First-principles data

With MACE-MPA-0+D3(BJ) (machine-learned potential), we obtain for B6As5Sb in Pm, No. 6 a volume of 14.3 Å³ per atom.
With r2SCAN meta-GGA, we obtain for CsSrCaO6Cl in R3, No. 146 a volume of 15.4 Å³ per atom.
With r2SCAN+SOC, we obtain for TiPdGe in P-62m, No. 189 (+0.8% axial strain in the [0001] direction) a volume of 15.6 Å³ per atom. Measurements on unstrained TiPdGe (P-62m) find a volume of 15.52 Å³/atom (293 K, diffraction).
With PET-OMat-S (machine-learned potential), we obtain for TiMoSi6C8 in R3m (at 20 GPa) a volume of 10.2 Å³ per atom.
With DFT (PBEsol), we obtain for BeZnTe2 in P-4m2, No. 115 (ε_biax = +0.75% in the (001) plane) a volume of 25.1 Å³ per atom.
With HSE06 hybrid DFT, we obtain for NbW7 in P4/mmm, No. 123 (+1.2% axial strain in the [110] direction) a volume of 16.1 Å³ per atom.
Calculations on Sc2C in P-3m1 with CHGNet 0.3.0 (machine-learned potential) yield a volume of 18.0 Å³ per atom.
Calculations on Cr6FeCoB4 in Amm2 (+1.6% biaxial strain in the (001) plane) with r2SCAN meta-GGA yield a volume of 9.1 Å³ per atom.